Pb4AgAu [P4/mmm, no. 123] was studied in HSE, where its density of states N(E) averaged over approximately E_F ± 0.2 eV equals 0.535 states/eV per atom.
Experimentally, Pt3Co (Pm-3m) has a saturation moment per atom of 0.61 μB. L12-ordered Pt3Co was studied in GGA-PBEsol, where its net magnetic moment μ equals 0.7 μB/atom.
Within PET-OMAD-S (machine-learned potential), Ga3P2As [Pmn2_1, no. 31] is found to have a volume of 21 Å³ per atom.
Al2PdNiTa2 [C2/m, no. 12] was studied in HSE, where its density of states N(E) averaged over approximately E_F ± 0.2 eV equals 0.535 states/eV per atom.